HSE predicts that trigonal AlGa2As3 in P3m1 has a calculated VBM–CBM gap of 1.6 eV.

GGA-PBE predicts that orthorhombic Al2Sn in Immm (+1.6% biaxial strain in the (010) plane, other dimensions held) has a calculated VBM–CBM gap of 0.0 eV.

HSE06@PBE predicts that monoclinic AlGa2In3N6 in Cm (+1% uniaxial strain along [001]) has a calculated VBM–CBM gap of 1.5 eV.

In experiments on MoP (P-6m2), the band gap is 0 eV (a metal, no gap). r2SCAN+SOC gives WC-type molybdenum phosphide a calculated VBM–CBM gap of 0.0 eV.

GGA-PBE predicts that rhombohedral NbTaLi2O6 in R3 (+3.6% shear strain between [0001] and [1-100]) has a calculated VBM–CBM gap of 4.1 eV.

Measurements on unstrained SiO2 (α-quartz, P3121) find a band gap of 8.9 eV. PBE0@PBE predicts that high quartz (silica) (-1% uniaxial strain along [11-20]) has a calculated VBM–CBM gap of 8.1 eV.

LDA predicts that trigonal MoWSeTe3 in P3m1 has a calculated VBM–CBM gap of 0.6 eV.

When Mg0.5Zn0.5O (alloy, P63mc) is measured, the band gap is 4.5 eV (film). GGA-PBEsol predicts that orthorhombic ordered Mg0.5Zn0.5O in Fmm2 has a calculated VBM–CBM gap of 1.7 eV.

PW91 predicts that trigonal VHf2 in P-3m1 (+1% biaxial strain in the (0001) plane) has a calculated VBM–CBM gap of 0.0 eV.

r2SCAN+rVV10 predicts that orthorhombic AlGaInN3 in Cmc2_1 (at 10 GPa) has a calculated VBM–CBM gap of 2.1 eV.

rev-vdW-DF2 predicts that rhombohedral MoSTe in R3m has a calculated VBM–CBM gap of 0.4 eV.

GGA-PBE predicts that rhombohedral Al10CuMo in R-3 has a calculated VBM–CBM gap of 0.0 eV.

r2SCAN+rVV10 predicts that monoclinic PtHfS2Se2 in C2/m (remark: doubtful: the gap is so narrow that the bands may be crossed or inverted) has a calculated VBM–CBM gap of 0.1 eV.

GGA-PBE predicts that Pb3Zr2TiO9 in Amm2 (-1.5% biaxial strain in the (001) plane) has a calculated VBM–CBM gap of 2.7 eV.

GGA-PBE gives a 2D sheet of magnesium oxide a calculated VBM–CBM gap of 2.9 eV.

HSE06@PBE gives rhombohedral Ta2Li16N8O in R-3 a calculated VBM–CBM gap of 4.5 eV.

GGA-PBE predicts that hexagonal Bi3GaSc2 in P-6m2 (-1.5% biaxial strain in the (11-20) plane) has a calculated VBM–CBM gap of 0.0 eV.

HSE06@PBE predicts that orthorhombic La2Se2HI in Pmm2 (+2% biaxial strain in the (100) plane, other dimensions held) has a calculated VBM–CBM gap of 1.1 eV.

Measurements on unstrained GaSe (hexagonal, P63/mmc) find a band gap of 2.09 eV. HSE06@PBE gives beta-GaSe in P63/mmc (-1% biaxial strain in the (0001) plane) a calculated VBM–CBM gap of 1.7 eV.

AM05 predicts that Li2I3 in R-3c (at 8 GPa) has a calculated VBM–CBM gap of 0.0 eV.

r²SCAN gives monoclinic ordered PbS0.875Se0.125 in P2/m (+1.5% biaxial strain in the (001) plane) a calculated VBM–CBM gap of 0.5 eV.

PBE+D3(BJ) predicts that monoclinic Zn2GeSiN4 in P2_1 has a calculated VBM–CBM gap of 2.9 eV.

SCAN gives orthorhombic NbSi3C2Ge2 in Amm2 (at 10 GPa) a calculated VBM–CBM gap of 0.0 eV.

PBE0 predicts that tetragonal YHF2 in P4/mmm has a calculated VBM–CBM gap of 6.3 eV.

LDA gives PbSnO2 in R3m (+3% biaxial strain in the (0001) plane) a calculated VBM–CBM gap of 1.0 eV.

r²SCAN predicts that hexagonal SiGa in P6_3mc has a calculated VBM–CBM gap of 0.0 eV.

Experiment gives Ga2PAs (alloy, F-43m) a band gap of 2.0 eV (300 K). HSE06@PBE predicts that CuAu-ordered Ga2PAs in P-4m2 has a calculated VBM–CBM gap of 1.8 eV.

HSE06@PBE predicts that dolomite MgCaC2O6 has a calculated VBM–CBM gap of 7.3 eV.

As measured, unstrained BN (phase not stated) has a band gap of 5.9 eV (298 K). HSE gives wurtzite boron nitride (+2% biaxial strain in the (10-10) plane) a calculated VBM–CBM gap of 6.5 eV.

HSEsol predicts that a sheet of SnO2 has a calculated VBM–CBM gap of 4.3 eV.

Measurements on Tc (phase not stated) find a band gap of 0 eV (metallic, no gap). LDA (VWN) gives fcc technetium a calculated VBM–CBM gap of 0.0 eV.

GGA-PBE gives Nb6CN2 in P-3m1 (-1% biaxial strain in the (0001) plane) a calculated VBM–CBM gap of 0.0 eV.